First-principles data

DFT (PBE) predicts that YCuOS [Pmm2] (remark: doubtful: so small a gap may close between the k-points) has a theoretical bandgap of 0.10 eV.
As measured, HgS (P3221) at ambient pressure has a volume of 23.55 Å³/atom (diffraction). optB88-vdW predicts that mercury sulfide (HgS) [P3_121] (2 GPa) has a volume per atom of 21.3 Å^3/atom.
DFT (PBE) predicts that In4GaP4As [Cm] (under biaxial strain of -2% in the (001) plane) has an average electron effective mass of 0.05 mₑ.
r2SCAN meta-GGA predicts that ordered NbW0.5Mo0.5 [P2/m] ((100) in-plane biaxial strain of -3.6%, no out-of-plane cell relaxation) has an electronic density of states near the Fermi level (within about 0.2 eV) of 0.540 states/eV per atom, a Fermi-surface average of v_F of 7.215 10⁵ m/s, an energy relative to the unstrained structure of 78.05 meV atom⁻¹ and an average in-plane stress (σ_xx + σ_yy)/2 (tensile > 0) of -22.21 GPa.
DFT-LDA predicts that Hf2NbCN2 [I4mm] (at the lattice parameters of Hf2ZrCN2) has an electronic density of states near the Fermi level (within about 0.2 eV) of 0.306 states/eV per atom.
DFT (PBEsol) predicts that L12 PtNi3 [Pm-3m] has an electronic density of states near the Fermi level (within about 0.2 eV) of 1.628 states/eV per atom, a Fermi-surface average of v_F of 2.562 10⁵ m/s, a spin polarisation near the Fermi level of -69.85 % and a maximum local spin moment of 0.779 μB.
DFT (PBE) gives Al3P2As [P3m1] (under biaxial strain of +0.8% in the (0001) plane) a low-frequency dielectric constant of 10.9.
DFT (PBE) predicts that AlMoCo6 [P-6m2] (under biaxial strain of +1.6% in the (11-20) plane) has a volume per atom of 11.7 Å^3/atom.
DFT (PBE) predicts that CoPdF4 [Cmmm] (under biaxial strain of +0.5% in the (001) plane) has a longest F bond length in the first coordination shell of 2.230 Å and a perpendicular strain ε_⊥ along the (001) normal of 0.110 %.
DFT (PBEsol) predicts that Sc4HfZrO10 [Amm2] (remark: doubtful: the differences between the cells may be largely numerical noise or rounding) has an average electron effective mass of 2.16 mₑ.
SevenNet-l3i5+D3(BJ) (machine-learned potential) predicts that ordered SnS1.5Se0.5 [Pmc2_1] (ε_[010] = -1.2%, uniaxial) has a volume per atom of 23.8 Å^3/atom.
PBE+D3(BJ) gives TiMoS2Te2 [P-6m2] ((0001) in-plane biaxial strain of +1.5%, no out-of-plane cell relaxation) an average nearest-neighbor distance of 2.591 Å, a d_min(S–first shell) of 2.470 Å and a longest S bond length in the first coordination shell of 2.470 Å.
LDA (VWN) gives LaGdO3 [P3m1] a net spin moment of 1.40 μB per atom.
vdW-DF-cx predicts that Mn2Ni4PbGa [R-3m] has a net spin moment of 1.01 μB per atom.
MACE-MPA-0 (machine-learned potential) gives MgCoO2 [Pmn2_1] (remark: not the ground state) a Hill-averaged shear modulus G_H of 40.01 GPa, an isotropic Young's modulus in the Voigt–Reuss–Hill (VRH) scheme of 106.9 GPa and a maximum zone-centre vibrational frequency of the computational cell of 547.1 1/cm.
DFT (PBE) predicts that CoNi3Si8 [Pm-3m] ((001) in-plane biaxial strain of +1%, no out-of-plane cell relaxation) (remark: doubtful) has an electronic density of states near the Fermi level (within about 0.4 eV) of 0.200 states/eV per atom.